Computed values

At the PBEsol level, Cd3Hg3Zn2Se8 (space group Cmm2) (+0.8% biaxial strain in the (001) plane) shows a maximum first-shell Zn–neighbour separation r$_{max}$ of 2.465 Å and a lattice strain perpendicular to the (001) planes of -1.168 %.

According to HSE06@PBE, In2Al4PAs5 (space group Cm) (on the lattice of Ga2Al4PAs5) has a calculated lowest direct band-gap energy E$_{dir}$ of 2.216 eV.

According to PBEsol, Ni4GeSi3 (space group R3) has an a of 6.363 Å, a lattice parameter c of 7.899 Å, a crystal density of 7.044 g/cc, an average nearest-neighbor distance of 2.361 Å, a shortest Si–X distance (X in the first shell) of 2.342 Å and a maximum first-shell Si–neighbour separation r$_{max}$ of 2.825 Å.

At the r2SCAN level, ordered Zr$_{0.5}$Ti$_{0.5}$Si (space group #31) (-4.5% [010] uniaxial strain, lateral dimensions fixed) shows a ΔE vs. the undeformed cell of 27.02 meV/atom and a uniaxial stress (tension positive) of -12.03 GPa.

According to PBE, wurtzite beryllium telluride ((0001)-plane biaxial strain: -1.2%) (remark: without LO-TO splitting) has a highest optical phonon frequency at Γ of 501 cm^-1. Measurements on BeTe (F-43m) find a highest zone-centre phonon of 461 cm⁻¹ (film, Raman scattering).

According to PBE, the titanium niobium molybdenum silicide Ti$_2$NbMoSi$_8$ (space group #25) has a formation energy of -0.41 eV per atom.

At the PBE level, alpha-gallium(III) arsenate ((0001)-plane biaxial strain: +2%) shows an average volume per atom of 15.1 Å3/atom. In experiments on unstrained GaAsO4 (P3121), the volume is 13.63 Å³/atom (293 K, diffraction).

At the PBE level, ordered Mg$_{0.5}$Cd$_{0.25}$Zn$_{0.25}$O (space group #156) ((11$\bar{2}$0)-plane biaxial strain: +3.6%) shows an a of 3.433 Å, a lattice parameter c of 11.29 Å, a crystal density of 4.339 g/cc, an average nearest-neighbor distance of 2.046 Å, a shortest Cd–X distance (X in the first shell) of 2.192 Å and a maximum first-shell Cd–neighbour separation r$_{max}$ of 2.296 Å.